Simulation summary

GeO6Sb3 (space group P21) by r²SCAN+rVV10 -> volume 16.0 Å³/atom
CsAgSnTe3 (cesium silver tin telluride) (space group C2/c) by r²SCAN+rVV10 -> volume 39.1 Å³/atom
V3C2H (space group R-3m) by GGA-PBEsol -> volume 8.4 Å³/atom
CsIn(TeO3)BrCl (space group P21/c) by HSE -> volume 26.8 Å³/atom
CsAlO2 (space group I4/mmm) by r²SCAN0 -> volume 17.7 Å³/atom; vs experiment: CsAlO2 (Fd-3m): volume 16.60 Å³/atom (diffraction)
Be2GaVO6 (beryllium gallium vanadium oxide) (space group P-1) by r²SCAN -> volume 8.8 Å³/atom
AlPS3Zn3 (space group R3m) by r²SCAN -> volume 19.8 Å³/atom
tetragonal scheelite bismuth orthovanadate (space group I41/a) by r²SCAN -> volume 12.7 Å³/atom; vs experiment: BiVO4 (Pbcn): volume 13.51 Å³/atom (diffraction)